How well do first-principles methods describe α-PrB3O6?

Volume
- calculated, r²SCAN: 10.32 Å³/atom
- calculated, r²SCAN+rVV10: 10.21 Å³/atom
- lab: 10.23 Å³/atom (diffraction)